Computed values

When Co3Nb4O13 [R3m] is calculated with PBE+U, the E_f is -2.37 eV atom⁻¹.

When NaScCrO4 [P21] is calculated with PBE+U, the cell volume per atom is 11.1 Å3/atom.

When a two-dimensional (2D) nanosheet of WSSe is calculated with HSE06@PBE (remark: doubtful), the ionisation energy is 5.24 eV.

We ran MACE-MPA-0 (machine-learned potential) on InGa2AlO6 [R3] (remark: without LO-TO splitting) and found that its highest-frequency Γ mode without LO–TO splitting is 644 cm^-1.

We ran r2SCAN on a two-dimensional (2D) nanosheet of HfSn3S8 and found that its CBM effective mass is 0.34 m_0.

We ran MACE-MPA-0 (machine-learned potential) on Ti2CO6 [C222] and found that its E_f is -2.44 eV atom⁻¹.

When a two-dimensional (2D) nanosheet of ordered SnS1.5Se0.5 is calculated with r²SCAN+rVV10 (remark: doubtful), the ionisation energy is 6.62 eV.

We ran PBE on scandium orthotantalate [P21] and found that its theoretical direct band gap is 3.264 eV.

We ran PET-OMAD-S (machine-learned potential) on MoRe [Pm-3m] and found that its shear modulus (VRH average) is 89.14 GPa, its Hill Young's modulus E_H is 244.0 GPa, its relative total energy (Cmm2 phase taken as zero) is -28.83 meV per atom, its Poisson's ratio (Hill) is 0.369, its polycrystalline longitudinal sound velocity is 5.239 km/s and its transverse acoustic velocity v_T in polycrystalline form is 2.389 km/s.

We ran PBEsol on Ga5BAs6 [P3m1] ((10-10) plane strained biaxially by -3%) and found that its c is 18.72 angstrom, its crystal density is 5.419 g cm⁻³, its mean nearest-neighbour distance is 2.328 angstrom, its shortest bond length from B to its first coordination sphere is 2.037 angstrom, its longest B–neighbour distance in the first coordination sphere is 2.037 angstrom and its lattice strain perpendicular to the (10-10) planes is 2.234 %.

Measurements on MgTe (P63mc) find a volume of 33.00 Å³/atom (diffraction). When wurtzite magnesium telluride is calculated with r2SCAN, the cell volume per atom is 33.7 Å3/atom.

When SnGe2O6 [C222] is calculated with PBE, the a is 5.533 angstrom, the unit-cell edge length b is 9.891 angstrom, the c is 6.177 angstrom, the crystal density is 3.536 g cm⁻³ and the mean nearest-neighbour distance is 1.773 angstrom.

When Pb2BiNbO6 [Amm2] (-3% biaxial strain in the (010) plane) is calculated with r2SCAN, the cell volume per atom is 16.5 Å3/atom.

When GaVGe2 [R3m] is calculated with PBE+D3(BJ), the density of states within about 0.2 eV of the Fermi energy is 0.693 states/eV per atom and the mean magnitude of the group velocity on the Fermi surface is 4.367 10⁵ m/s.

We ran PET-OMat-S (machine-learned potential) on YNi2Si2 [I4/mmm] (+2% uniaxial strain along [001], other dimensions held) and found that its strain energy is 3.812 meV per atom and its uniaxial stress σ (positive in tension) is 4.099 GPa.

We ran LDA on Sn7C [P3m1] (remark: doubtful: it includes the strain energy of another functional's geometry) and found that its E_f is 0.51 eV atom⁻¹.

As measured, unstrained MgTiO3 (geikielite (hexagonal), R-3) has a refractive index of 2.19 (mean index). We ran PBE on magnesium metatitanate [R3c] (constrained to the MgSiO3 lattice) and found that its lowest ω_opt(Γ) (< 0 if imaginary) is 262.5 cm^-1, its ε_∞ (isotropic average) is 5.231, its n_∞ (orientational average) is 2.287 and its Δn (n_e − n_o) is -0.113.

In experiments on K2TeOF4 (Cmcm), a = 6.3, b = 13.989, c = 6.517 Å (diffraction, on the paper's own axes). When K2TeOF4 [Cmcm] (external pressure of 20 GPa) is calculated with r2SCAN, the a is 5.932 angstrom, the unit-cell edge length b is 11.32 angstrom, the c is 5.966 angstrom, the crystal density is 4.935 g cm⁻³, the mean nearest-neighbour distance is 2.076 angstrom and the shortest bond length from F to its first coordination sphere is 2.020 angstrom.

We ran LDA on LiFeF3 [Cmc21] and found that its longest F–neighbour distance in the first coordination sphere is 2.062 angstrom.

When ordered Al0.5In0.5As [P-3m1] (external pressure of 2 GPa) is calculated with rVV10, the a is 3.977 angstrom, the c is 14.71 angstrom, the crystal density is 4.807 g cm⁻³, the mean nearest-neighbour distance is 2.596 angstrom, the shortest bond length from Al to its first coordination sphere is 2.415 angstrom and the longest Al–neighbour distance in the first coordination sphere is 2.415 angstrom.

When a two-dimensional (2D) nanosheet of TiSn2S3Se3 is calculated with PBEsol (remark: doubtful), the WF is 5.96 eV.

Measurements on Al (Fm-3m) find a C44 of 28.5 GPa (cubic, single crystal, 298 K). When aluminium is calculated with LDA, the C44 is 38.01 GPa.

Experiment gives AuZn (Pm-3m) a volume of 16.23 Å³/atom (diffraction). When B2 AuZn [Pm-3m] is calculated with r2SCAN, the cell volume per atom is 15.7 Å3/atom.

When CoNiSi4 [R-3m] is calculated with PBEsol, the cell volume per atom is 12.6 Å3/atom.